Computed values

compound; symmetry; case; theory; result; measured
diamond cubic silicon; Fd-3m, no. 227; -; SCAN; volume per atom 20.0 A^3/atom; volume = 20.02 Å³/atom (298 K, diffraction)
Sr2ZrTiO6; I4/m, no. 87; La at the Sr position, with 25% lanthanum; PBEsol+U; "calculated maximum gap around the Fermi energy 3.167 eV; calculated HOMO-LUMO energy gap ΔEHL 0.000 eV"; -
In2Ga2AlP2As3; Cm; -; PBEsol; calculated band gap 0.56 eV; -
ZrC; -; (001) film, about 12 Å thick; PBE; E_vac − EF 4.07 eV; -